At the LDA level, In7Te [Fm-3m] (-0.75% uniaxial strain along [110]) (remark: doubtful: the k-mesh, or the interpolation on it, may be too coarse) shows a density of states within about 0.2 eV of the Fermi level of 0.378 states/eV per atom.

According to r²SCAN, Mo8Cr [I4/mmm, No. 139] (-2% equibiaxial strain in (001)) has a theoretical band gap of 0.0 eV.

According to optB86b-vdW, Pt5S [C2/m, No. 12] has a density of states within about 0.2 eV of the Fermi level of 0.832 states/eV per atom.

According to r²SCAN, ordered ScSbSe1.5Te1.5 [Pm, No. 6] (remark: doubtful: the cells may differ in a second way, such as a distortion that only some of them made, so their differences needn't come from the stated change) has a formation energy of -0.5 eV per atom.

According to r2SCAN+rVV10, ordered Ga0.625Al0.375P0.125Sb0.875 [Pmm2, No. 25] has a theoretical smallest direct gap of 0.679 eV.

At the r²SCAN level, Au4AgCuAl2 [R-3m, No. 166] shows a formation energy of -0.2 eV per atom.

At the B1WC level, HgTe [F-43m] (remark: doubtful: the k-mesh, or the interpolation on it, may be too coarse) shows a theoretical smallest direct gap of 0.324 eV. As measured, HgTe (F-43m) has a band gap of 0 eV (a semimetal, at an unstated temperature).

According to EAM (force field), PtNi3 [I4/mmm, No. 139] has a bulk modulus of 209 GPa.

According to PET-OMat-S (machine-learned potential), Ti2ZrPd4Ge2Si2 [Immm, No. 71] has a formation energy of -0.7 eV per atom.

At the GGA-PBEsol level, Ta2Co [I4/mcm, No. 140] (+3% strain applied along the [110] axis) shows an energy relative to the unstrained cell of 8.085 meV/atom and a uniaxial stress, positive in tension of 5.620 GPa.

At the PET-MAD-S 1.6 (machine-learned potential) level, B2 HfRu [Pm-3m, No. 221] shows a volume of 17 Å³ per atom. In experiments on it, the volume is 16.77 Å³/atom (diffraction).

At the LDA level, HfZrVS6 [Cm] (no spin) (remark: doubtful: it includes the strain energy of another functional's geometry) shows an energy relative to the ferromagnetic start of -29.90 meV per V atom.

At the HSE level, Al2LaSi2 [P4/mmm] (remark: doubtful: it includes the strain energy of another functional's geometry) shows a formation energy of -0.4 eV per atom.

At the r²SCAN level, Pt2Si3 [P63/mmc, No. 194] (at a pressure of 12 GPa) shows a volume of 15 Å³ per atom.

According to LAK, Sr2TeSe2 [I4/mmm, No. 139] (at a pressure of 3 GPa) has an electron effective mass of 0.34 electron masses.

According to r²SCAN, BaCdTiSe4 [P21/m, No. 11] (-1% equibiaxial strain in (100)) has an electron effective mass of 1.72 electron masses.

At the r²SCAN level, Rb2LiCrI6 [P-3m1, No. 164] shows a theoretical band gap of 1.2 eV.

At the SevenNet-0 (machine-learned potential) level, Cd5Zn2Se7 [R3m, No. 160] (+1.5% biaxial strain in (0001), no Poisson relaxation) shows an energy relative to the unstrained cell of 4.012 meV/atom and a mean in-plane stress, positive in tension of 1.481 GPa.

According to HISS, CoPd2CuSn4 [P3m1] (on the lattice of CoAu2CuSn4) has a theoretical band gap of 0.0 eV.

According to HSE, Cs3H2F [I4/mmm, No. 139] has a formation energy of -1.0 eV per atom.

According to HSE, Cs3VO4 [Imm2, No. 44] has a formation energy of -2.2 eV per atom.

At the EAM (force field) level, Ni3Ag2Al [C2/m, No. 12] (remark: without LO-TO splitting) shows a highest zone-center phonon of 263 cm⁻¹.

According to HSE, ordered MgTe0.2Se0.8 [Immm, No. 71] (+2% equibiaxial strain in (100)) has a longest distance from Se to its first shell of neighbours of 2.843 Å and a strain normal to the (100) plane of -1.025 %.

According to LDA, Pb6S2SeTe3 [C2/m, No. 12] has a theoretical smallest direct gap of 0.494 eV.

According to HSE, AuScTe2 [I-42d, No. 122] (in the unit cell of AgScTe2) has a theoretical band gap of 1.7 eV.

At the MN12-SX level, ZnGeH6 [R-3, No. 148] shows a theoretical band gap of 0.0 eV.

According to HSE, Ti3TaCN [Amm2, No. 38] has a density of states within about 0.2 eV of the Fermi level of 0.325 states/eV per atom.

At the revTPSS level, BaRuPF [P4/nmm] (+2% uniaxial strain along [100]) shows a density of states within about 0.2 eV of the Fermi level of 0.303 states/eV per atom.

According to HSE06+BSE, ordered Al2Zr0.5Ti0.5O5 [Amm2, No. 38] has a binding energy of the lowest direct exciton of 1.291 eV, an energy of the lowest bright exciton of 4.180 eV and a refractive index at 589 nm with excitons of 2.007.

At the SCAN+rVV10 level, Ni5Co2Sn [I4/mmm, No. 139] (remark: doubtful: the run may have ended in a false, metastable or unconverged electronic or spin state) shows a density of states within about 0.2 eV of the Fermi level of 0.798 states/eV per atom, a spin polarisation near the Fermi level of -56.49 % and a largest spin moment on one atom of 2.014 μB.

According to r2SCAN+D3(BJ), C4H9PO4S [Pc, No. 7] (+1% strain applied along the [001] axis) has a longest distance from S to its first shell of neighbours of 1.803 Å and a mean transverse strain of -0.309 %.

At the r²SCAN level, Mg3WPd12 [P4/mmm, No. 123] (at a pressure of 6 GPa) shows a change in volume of -3.364 %.